| Formula | Symmetry | Case | Theory | Remark | Result | measured |
|---|---|---|---|---|---|---|
| H2V2O5 | C2/m | +2.4% biaxial strain in the (001) plane | GGA-PBEsol | - | net moment 0.2 μB per atom | - |
| TiHfGe | P-62m, No. 189 | -1% uniaxial strain parallel to [11-20] | r2SCAN meta-GGA | - | lattice constant a 7.035 Å; lattice constant c 3.706 Å; density 9.430 g/cm³; mean distance to the nearest neighbour 2.666 Å; shortest distance from Ti to its first shell of neighbours 2.544 Å; longest distance from Ti to its first shell of neighbours 2.692 Å | - |
| oxammite (C2H10N2O5) | - | at 8 GPa | HSE06+D3(BJ) | - | lowest optical phonon at the zone centre (negative if imaginary) 73.69 cm⁻¹ | - |
| Sr3Al3Ge2TaO14 | P321, No. 150 | fixed Sr3Ga3Ge2TaO14 cell | r2SCAN meta-GGA | doubtful | hole mass (harmonic mean over directions) 3.062 m_e | - |
| KTO | Pm-3m, No. 221 | - | HSE06 hybrid DFT | - | calculated band gap 3.6 eV | band gap 3.6 eV (powder, diffuse reflectance absorption spectroscopy) |
| RbAgC2 | P42/mmc | - | PET-OMAD-S (machine-learned potential) | - | energy of formation 0.5 eV per atom | - |
| AlGaInS3 | Cm, No. 8 | - | r²SCAN+D3(BJ) | - | hole mass (harmonic mean over directions) 1.022 m_e | - |
| PbInAu4Ag2Mg4 | P2/m, No. 10 | - | r2SCAN meta-GGA | - | density 10.36 g/cm³; mean distance to the nearest neighbour 2.801 Å; lattice constant a 5.874 Å; lattice constant b 4.687 Å; lattice constant c 8.287 Å; β of the conventional cell 90.88 ° | - |